DFT results

Compound  Symmetry  Case  Method  Remark  Result  measured
Nb4TaCN4  #38  at 8 GPa  r²SCAN  -  longest distance from N to its first shell of neighbours 2.254 Å; change in volume -2.331 %  -
CdCl2  #166  -  PBE+D3(BJ)  -  energy of formation -1.18 eV/atom  formation enthalpy = -389 kJ/mol (C19, 298 K)
Li3SbNi2O6  #12  C2/m order with 56% unlike pairs  LDA+U  -  largest spin moment on one atom 1.659 μB  Li3SbNi2O6 (C2/m): ordered moment = 1.62 μB (for Ni, low-temperature neutron powder diffraction)
VTi2Hf2Si3  #6  +1.5% biaxial strain in the (010) plane, other dimensions held  GGA-PBE  -  density of states within about 0.2 eV of the Fermi level 0.685 states/eV per atom; spin polarisation near the Fermi level 3.23 %; largest spin moment on one atom 0.501 μB; energy relative to the unstrained cell 6.877 meV/atom; mean in-plane stress, positive in tension 4.280 GPa  -
CoRb2C2O6  #43  -  r²SCAN  -  net moment 0.00 μB/atom  -
SnGeTi2O8  P3  at 3 GPa  PBEsol+U  -  mean electron mass 1.34 m_e  -
FeTeS  #14  +1% uniaxial strain along [010]  GGA-PBE  -  lattice constant a 5.884 Å; lattice constant b 5.986 Å; lattice constant c 5.959 Å; density 6.846 g/cm³; mean distance to the nearest neighbour 2.391 Å; shortest distance from Te to its first shell of neighbours 2.468 Å  -
Zn3CdS3Se  #156  -  vdW-DF  -  calculated band gap 1.22 eV  -
Cr2Se3  #148  -  AM05  doubtful: it includes the strain energy of another functional's geometry  energy of formation -0.45 eV/atom  Cr2Se3 (γ): formation enthalpy = -246.7 kJ/mol (298 K)
W2TaZrSi8  #21  -3% uniaxial strain along [100]  GGA-PBEsol  -  longest distance from Ta to its first shell of neighbours 3.229 Å; mean transverse strain 0.740 %  -
ZnCoTe2  #166  -  GGA-PBE  -  bulk modulus 57 GPa  -
C3Si5  #38  -  GGA-PBEsol  -  lowest optical phonon at the zone centre (negative if imaginary) 90.98 cm⁻¹  -